{"compound": "Ta3W2C5", "space_group": "C2/m", "method": "DFT (r2SCAN)", "mean distance from the W site to its 6 nearest neighbours [Å]": 2.224}
{"compound": "ScPtAgGa", "space_group": "F-43m", "method": "MACE-MPA-0 (machine-learned potential)", "remark": "without LO-TO splitting", "highest zone-center phonon frequency [cm-1]": 211}
{"compound": "L12 FeNi3", "space_group": "Pm-3m", "method": "DFT (PBEsol)", "formation energy [eV/atom]": -0.08}
{"compound": "ordered Cd0.5Zn0.5S0.5Se0.5", "space_group": "P3m1, No. 156", "system": "-3.6% uniaxial strain along [0001]", "method": "GLLB-SC", "calculated smallest direct gap [eV]": 2.592, "observed": "Cd0.5Zn0.5S0.5Se0.5 (wurtzite, P63mc): band gap 2.45 eV (film, 300 K, optical transmission)"}
{"compound": "ordered GaAs0.25P0.75", "space_group": "P-43m, No. 215", "system": "+1.2% uniaxial strain along [110]", "method": "GFN1-xTB (tight binding)", "volume [Å³/atom]": 23.0}
{"compound": "NbO3Pb", "space_group": "Pm-3m, No. 221", "method": "DFT (PBEsol)", "calculated band gap [eV]": 0.00}
{"compound": "ordered Sb2Se1.5Te1.5", "system": "sheet", "method": "DFT (PBE)", "electron affinity [eV]": 4.65}
{"compound": "B3Cd4O10Sb", "space_group": "Cm, No. 8", "method": "DFT (PBE)", "hole mass (harmonic mean over directions) [m_e]": 2.482}
{"compound": "PSSe", "space_group": "C2/m, No. 12", "method": "PBE+D3(BJ)", "density [g/cm³]": 3.802, "mean distance to the nearest neighbour [Å]": 2.220, "lattice constant a [Å]": 14.60, "lattice constant b [Å]": 3.619, "lattice constant c [Å]": 11.16, "β of the conventional cell [°]": 122.7}
{"compound": "cristobalite-type boron phosphate", "space_group": "I-4, No. 82", "system": "+1.5% biaxial strain in the (001) plane", "method": "DFT (PBEsol)", "volume [Å³/atom]": 10.9, "observed": "unstrained BPO4 (I-4): volume 10.38 Å³/atom (diffraction)"}
{"compound": "Pb2BiNbO6", "space_group": "P4/mmm", "method": "WC", "density of states within about 0.2 eV of the Fermi level [states/eV per atom]": 0.220}
{"compound": "HfZrGe2O8", "space_group": "Amm2", "system": "on the lattice of HfZrTi2O8", "method": "hybrid DFT (HSE06)", "calculated smallest direct gap [eV]": 2.186}
{"compound": "cesium tin(IV) iodide double perovskite", "method": "DFT (PBE)", "remark": "without LO-TO splitting", "highest zone-center phonon frequency [cm-1]": 150}
{"compound": "Cu3Li", "space_group": "I4/mmm, No. 139", "system": "-1.5% biaxial strain in the (110) plane, other dimensions held", "method": "PET-MAD-S 1.6 (machine-learned potential)", "energy relative to the unstrained cell [meV/atom]": 3.933, "mean in-plane stress, positive in tension [GPa]": -3.783}
{"compound": "InO6ScZn3", "space_group": "R3m, No. 160", "method": "HSE03", "calculated smallest direct gap [eV]": 2.815}
{"compound": "CrO6Sr3V", "space_group": "C2/c, No. 15", "method": "DFT (r2SCAN)", "net magnetic moment [μB/atom]": 0.09}
{"compound": "GeSi3Sn2", "space_group": "Imm2, No. 44", "method": "DFT (r2SCAN)", "calculated band gap [eV]": 0.00}
{"compound": "SeO2 (selenium dioxide)", "space_group": "Pmc21, No. 26", "method": "HSE06@PBE", "calculated smallest direct gap [eV]": 5.247}
{"compound": "HfSe2Te2W", "space_group": "P-6m2, No. 187", "method": "DFT (r2SCAN)", "density of states within about 0.2 eV of the Fermi level [states/eV per atom]": 0.603}
{"compound": "B1 yttrium monoselenide", "system": "at 4 GPa", "method": "DFT (PBEsol)", "volume [Å³/atom]": 22.1, "observed": "YSe (Fm-3m) at ambient pressure: volume 23.76 Å³/atom (diffraction)"}
{"compound": "ordered Sn0.5Ge0.5P", "space_group": "I-42d, No. 122", "method": "DFT (PBEsol)", "density [g/cm³]": 4.872, "mean distance to the nearest neighbour [Å]": 2.447, "lattice constant a [Å]": 6.618, "lattice constant c [Å]": 7.884, "mean distance from the P site to its 2 nearest neighbours [Å]": 2.343}
{"compound": "cadmoselite (cadmium selenide)", "method": "DFT (r2SCAN)", "hole mass (harmonic mean over directions) [m_e]": 0.279, "observed": "hole mass 0.6 m_e"}
{"compound": "ordered KTa0.5Nb0.5O3", "space_group": "P4/mmm, No. 123", "method": "DFT (PBE)", "volume [Å³/atom]": 13.0}
{"compound": "Mg3SSe2", "space_group": "P3m1, No. 156", "method": "DFT (PBEsol)", "hole mass (harmonic mean over directions) [m_e]": 0.576, "shear modulus (Hill average) [GPa]": 15.88, "Young's modulus (Hill average) [GPa]": 43.14, "elastic constant C11 [GPa]": 77.35, "elastic constant C12 [GPa]": 39.63}